ZrPtS3Te [P3m1] was studied in rVV10, where its E_form equals -1.00 eV per atom. TaNbAs2P2 [P1] was studied in GAM, where its mixing enthalpy with respect to Cm TaNbAs4 and Cm TaNbP4 equals 41.33 meV atom⁻¹. La3Ni2 [Fmmm] was studied in DFT (r2SCAN), where its volume per atom equals 26.0 Å³ per atom. PdTiBa2O6 [Fm-3m, #225] was studied in BEEF-vdW, where its bulk modulus B0 equals 142 GPa. GaZn2NO2 [Cmc21, #36] was studied in DFT (r2SCAN), where its volume per atom equals 11.7 Å³ per atom. HfTi2Au [P4/mmm] was studied in DFT-PBEsol, where its bulk modulus B0 equals 132 GPa. Ni3Nb2Mg [P4/mmm, #123] ((001) biaxial strain, ε∥ = +1.6%, ε⊥ = 0) was studied in HSEsol, where its calculated E_gap equals 0.00 eV. Within DFT-PBEsol, In4NAs2Bi [I-4, #82] (remark: without LO-TO splitting) is found to have a highest phonon wavenumber at q = 0 (without LO–TO splitting) of 445 cm⁻¹. Sc2GeTe [P63/mmc] (+2.4% uniaxial strain along [11-20]) was studied in DFT-PBEsol, where its average DOS within approximately ±0.2 eV of the Fermi level equals 0.225 states/eV per atom, its ΔE vs. the undeformed cell equals 3.512 meV atom⁻¹ and its σ (uniaxial, tension positive) equals 2.101 GPa. Within DFT (r2SCAN), Ca2CuO3 [Immm] (+1.5% uniaxial strain along [001], other dimensions held) (remark: without LO-TO splitting) is found to have a highest phonon wavenumber at q = 0 (without LO–TO splitting) of 657 cm⁻¹. As measured, unstrained Ca2CuO3 (Immm) has a highest zone-centre phonon of 670 cm⁻¹ (powder, FTIR transmission). Y6AsPSe4 [C2/m, #12] was studied in hybrid DFT (HSE06), where its volume per atom equals 23.7 Å³ per atom. TiSiC2 [P-4m2, #115] (at 15 GPa) was studied in DFT-PBEsol, where its volume per atom equals 10.9 Å³ per atom. VGaO4 [I-4, #82] (at 2 GPa) was studied in hybrid DFT (HSE06), where its lowest optical phonon frequency at Γ (imaginary shown as negative) equals 112.7 cm⁻¹. Within TASK, Li2SiO3 [Cc, #9] (remark: doubtful) is found to have a mh* (harmonic average over directions) of 7.846 m_e. SnCa2F8 [C2/m, #12] was studied in HSE06+BSE, where its Eb^exc of the direct-exciton ground state equals 1.832 eV, its E_opt (first bright exciton) equals 5.545 eV and its BSE refractive index at 589 nm equals 1.544. Within OFR2, W [Im-3m] is found to have a volume per atom of 15.8 Å³ per atom. Measurements on it find a volume of 15.85 Å³/atom (298 K, diffraction).